First-principles data

Formula; Space group; Case; experiment; Theory; Remark; Result
BaAu2; P6/mmm; -; a = 4.804, c = 4.119 Å; DFT-PBEsol; -; "lattice constant a 4.816 Å; lattice constant c 4.109 Å; density 10.69 g/cm³; mean distance to the nearest neighbour 3.006 Å; shortest distance between two atoms 2.780 Å"
argutite (GeO2); -; (100) slab, 8.9 Å slab; -; DFT-PBEsol; -; "mean distance to the nearest neighbour 1.854 Å; distance between the film's outermost nuclei 8.588 Å; shortest distance between two atoms 1.822 Å"
ordered ScIn0.5Ga0.5O3; R3; V_Sc^{0} center (site 1 of 2), 40-atom cell, chemical potentials of the pure elements; -; MACE-MPA-0+D3(BJ) (machine-learned potential); -; defect formation energy 12.5 eV
InGa2As3; Imm2; (100) surface, 6.1 Å film; -; PBE+D3(BJ); doubtful: it includes the strain energy of another functional's geometry; surface energy 0.8 J/m2
GeSi5C5Sn; P3m1; Sb_Si center (site 1 of 5), substituted fraction x = 1/15; -; DFT-PBEsol; -; "lattice constant a 3.257 Å; lattice constant c 16.80 Å; mean distance from the doped site to its 4 nearest neighbours 2.178 Å; change in volume per atom 2.671 %"
HgTe; F-43m; (110) surface, 9.3 Å film; -; DFT-PBEsol; -; "mean distance to the nearest neighbour 2.759 Å; distance between the film's outermost nuclei 7.400 Å; shortest distance between two atoms 2.753 Å"
In2AsBi; P4mm; two-dimensional structure, 3-layer stack; -; r²SCAN+D3(BJ); -; density of states within about 0.2 eV of the Fermi level 0.235 states/eV per atom
Al2NP; P3m1; -; -; DFT-HSE06; -; calculated smallest direct gap 0.280 eV